formula  space group  case  lab value  functional  remark  result
Mo2NbTa  P4/mmm, tetragonal  zirconium dopant on a tantalum site, 1 in every 8 substituted  -  r2SCAN+SOC  -  substitution energy 0.68 eV
Zn5Au6Mg (001)  Immm, orthorhombic  19.7 Å thick  -  HSE06 hybrid DFT  doubtful: it includes the strain energy of another functional's geometry  surface energy 0.89 J/m2
Pd4PtRh (001)  C2/m, monoclinic  12.6 Å thick  -  r2SCAN meta-GGA  -  theoretical band gap 0.00 eV
ScPtPd2  P4/mmm  neutral Pd vacancy, 32-atom cell  -  r2SCAN meta-GGA  -  mean outward shift of the defect site's first shell of neighbours -0.037 Å; largest shift of a host atom 0.074 Å
InAu3Pd  C2/c, monoclinic  mercury dopant on an indium site, 1 in every 6 substituted  -  optB88-vdW  doubtful: it includes the strain energy of another functional's geometry  substitution energy 0.18 eV
Zr2HfS4Se2  P3m1, trigonal  lanthanum dopant on a hafnium site, 1 in every 4 substituted  -  r2SCAN+D3(BJ)  doubtful  substitution energy 0.97 eV
ZnIr3Fe2  P4/mmm, tetragonal  -  -  PBEsol+DMFT  -  largest lasting moment of a d shell in the paramagnet 1.247 μB; largest instantaneous moment of a d shell 2.143 μB; mass enhancement of the quasiparticles 2.149
NbCuO3  P-1, triclinic  -  NbCuO3 (C2/m): band gap 2.0 eV  DSH  -  theoretical widest gap near the Fermi level 2.950 eV; theoretical gap between filled and empty levels 2.950 eV
Ga10NiLa2 (101)  I4/mmm, tetragonal  12.7 Å thick  -  DFT (PBEsol)  -  surface energy 1.00 J/m2
delta-Al3Pd2  -  germanium dopant on an aluminum site (11-fold site), 1 in every 27 substituted  -  DFT (PBEsol)  -  substitution energy 0.73 eV
AlPd5Y  P4/mmm, tetragonal  -  -  AM05  -  density of states within about 0.4 eV of the Fermi level 0.392 states/eV per atom
Nb2Ca2O7 (110)  C2/m, monoclinic  5.5 Å thick  -  vdW-DF3-opt1  -  theoretical smallest direct gap 3.949 eV
Al8CuAgW2  P312, trigonal  neutral aluminum vacancy (next to 1 Ag, 8 Al, 1 Cu and 2 W), 36-site supercell  -  r2SCAN meta-GGA  -  mean outward shift of the defect site's first shell of neighbours -0.058 Å; largest shift of a host atom 0.296 Å
RbMgCrBr6  -  (11-20) film, about 10 Å thick, with I for the outermost Br  -  HSE06 hybrid DFT  -  largest spin moment on one atom 3.031 μB
Y2Sc4Ge3O2  I4/mmm  Si substituting for Ge (9-fold site), 8.33% Si  -  HSE06 hybrid DFT  -  density of states within about 0.4 eV of the Fermi level 0.416 states/eV per atom
Zn4Ir2Ca  I4/mmm, tetragonal  -  -  r2SCAN+SOC  -  density of states within about 0.4 eV of the Fermi level 0.494 states/eV per atom
Al2S2Se  I41md  -  -  DFT (PBEsol)  -  hole mass (harmonic mean over directions) 1.839 m_e; shear modulus (Hill average) 19.48 GPa; Young's modulus (Hill average) 47.74 GPa; elastic constant C11 69.98 GPa; elastic constant C12 10.35 GPa; elastic constant C13 13.28 GPa
InRh2Np2 (100)  P4/mbm, tetragonal  3.7 Å thick  -  r2SCAN meta-GGA  doubtful: it includes the strain energy of another functional's geometry  surface energy 1.16 J/m2
KLaTa2O6  Fm-3m  -  -  DFT-LDA  -  density of states within about 0.4 eV of the Fermi level 0.276 states/eV per atom
GaIr2YCa  Imm2, orthorhombic  -  -  DFT (PBEsol)  -  energy of formation -0.68 eV/atom
wurtzite ZnO  -  -  band gap 3.2 eV (wurtzite)  HSE06 hybrid DFT  -  theoretical widest gap near the Fermi level 2.522 eV; theoretical gap between filled and empty levels 2.522 eV
PbS (010)  P21/m, monoclinic  6.0 Å thick  bulk PbS (Fm-3m): band gap 0.41 eV (direct)  HSE06 hybrid DFT  -  theoretical band gap 1.68 eV
CuBa2O3  Immm, orthorhombic  yttrium dopant on a barium site, 1 in every 10 substituted  -  r2SCAN meta-GGA  doubtful: the average over energy may be far from the value at the Fermi level itself, and can even change the other way  density of states within about 0.4 eV of the Fermi level 0.173 states/eV per atom
Pb2CoWO6  C2/m  Nb substituting for W, 1 in 4  -  r2SCAN meta-GGA  not the ground state; doubtful  theoretical widest gap near the Fermi level 0.709 eV